Computed values

Compound; Symmetry; System; Functional; Remark; Volume [Å³/atom]; lab value
Hf2CoNi3Si4 (hafnium cobalt nickel silicide); C222, #21; biaxially strained by -2.25% in the (100) plane; SevenNet-l3i5 (machine-learned potential); -; 13.4; -
Hf3SnO8 (hafnium tin oxide); Pmm2, #25; -; MACE-MPA-0 (machine-learned potential); -; 11.4; -
O1-NiO2; P-3m1, #164; biaxially strained by +1.5% in the (0001) plane; PBE+D3(BJ); -; 10.2; -
TiWN2 (titanium tungsten nitride); Pmm2, #25; -; DFT (r2SCAN); -; 9.9; -
CoRhAl6; P-6m2; -; DFT-PBE; -; 14.8; -
GeAs2S2Te2; Imm2; -; DFT-PBEsol; -; 23.9; -
hexagonal WSi2; -; biaxially strained by +1% in the (11-20) plane; PET-MAD-S 1.6 (machine-learned potential); -; 13.5; unstrained WSi2 (I4/mmm): volume 13.48 Å³/atom (diffraction)
AgSbPCl; Amm2, #38; pressure: 3 GPa; PBE+D3(BJ); -; 20.3; -
Zr7NbN8 (zirconium niobium nitride); C2/m, #12; -; DFT-PBEsol; -; 11.6; -
PdB (palladium boride); Pnma, #62; -; PET-OMat-S (machine-learned potential); doubtful: it relaxed to a cell whose proportions differ from the given one's by over 8%; 10.8; -
Nb-Mn-Fe compound NbMnFe4; P-6m2, #187; -; DFT-PBE; -; 12.7; -
SnTiO4; Cmmm; -; DFT-PBE; -; 11.7; -